formula	space group	case	experiment	theory	remark	result
BiSbSe3	-	freestanding sheet	-	HSE06	doubtful	ionization energy 6.16 eV
Ni	No. 225	(111) facet, t_film = 10.0 Å	-	PBE	doubtful	magnetization M 0.63 Bohr magnetons per atom
ordered AlP0.5As0.5	No. 156	neutral phosphorus monovacancy (V_P), 36-atom simulation cell, with respect to the elemental phases	-	PBEsol	-	E_form 3.89 eV
Hf2GaSi	Pmn21	(100) surface, 5.6 Å film	-	PET-OMat-S (machine-learned potential)	-	E_surf 1.87 J/m²
NiZrSi2	No. 31	(100) facet, t_film = 5.8 Å	-	PBEsol	-	electron work function 4.21 eV
Ti2NbCN2	Imm2	(010) surface, 8.6 Å film	-	PBEsol	-	E_surf 1.66 J/m²
Ge2Bi3SbTe8	Pm	-	-	LDA	-	direction-averaged hole mass mh (harmonic mean) 0.076 mₑ
cubic SrF2	-	-	volume = 15.54 Å³/atom (diffraction)	LDA	-	mean atomic volume 15.2 Å³/atom
ordered Rb2S0.5Te0.5	No. 166	neutral rubidium monovacancy (V_Rb) (4-fold site), 24 atoms per supercell	-	r²SCAN	-	mean outward relaxation of the nearest neighbours around the defect 0.081 Å; maximum atomic displacement in the host lattice 0.260 Å
CuAgMg2As2	No. 115	arsenic-site lead (Pb_As), sublattice concentration 1/8	-	PBE	-	energy of substitution 1.37 eV
ScSbSe2Te	No. 160	freestanding sheet, 2L	-	SCAN	doubtful	electron affinity 3.82 eV
ScAuGe	P63mc	(10-10) surface, 3.7 Å film	-	r²SCAN	doubtful: it includes the strain energy of another functional's geometry	E_surf 1.49 J/m²